r2SCAN+SOC gives C4H18Cl3GdN6O8 in C2/c a spin magnetization of 0.20 T.
r2SCAN+SOC gives hexagonal Fe$_3$CrSc$_2$ in P6$_3$/mmc, hexagonal a spin magnetization of 0.36 T.
r2SCAN+SOC gives rhombohedral Co$_4$MnTi$_3$ in R-3m, rhombohedral a spin magnetization of 0.77 T.
r2SCAN+SOC gives tetragonal PaFeCoO$_6$ in P4$_2$nm, tetragonal a spin magnetization of 0.68 T.
r2SCAN+SOC predicts that tetragonal CoFeMn$_{14}$ in P4/mmm, tetragonal has a spin magnetization of 0.52 T.
r2SCAN+SOC gives alpha-gadolinium metaborate a spin magnetization of 0.83 T.
r2SCAN+SOC gives cubic Mn$_4$CoCuS$_8$ in F-43m, cubic a spin magnetization of 0.58 T.
r2SCAN+SOC predicts that cubic HgCr$_2$O$_4$ (mercury chromite) in Fd-3m, cubic has a spin magnetization of 0.85 T.
In the lab, CoFe2Ge (F-43m) shows a saturation moment per atom of 1.25 μB (polycrystal, 5 K, SQUID magnetometry at 5 T). r2SCAN+SOC predicts that cubic CoFe$_2$Ge in F-43m, cubic has a spin magnetization of 1.50 T.
r2SCAN+SOC gives tetragonal V$_2$GdLaO$_8$ in I-4m2, tetragonal a spin magnetization of 0.47 T.
r2SCAN+SOC gives cubic InNbRh$_2$ in Fm-3m, cubic a spin magnetization of 0.22 T.
r2SCAN+SOC predicts that cubic PdNi$_4$Ta in F-43m, cubic has a spin magnetization of 0.12 T.
r2SCAN+SOC predicts that cubic Zn$_4$VHf in F-43m, cubic has a spin magnetization of 0.36 T.
r2SCAN+SOC predicts that rhombohedral Ga$_2$Fe$_3$ in R-3m, rhombohedral has a spin magnetization of 1.12 T.
r2SCAN+SOC gives cubic RhFe$_3$O in Pm-3m, cubic a spin magnetization of 1.92 T.
r2SCAN+SOC gives ScHfCo2 in Fm-3m a spin magnetization of 0.21 T.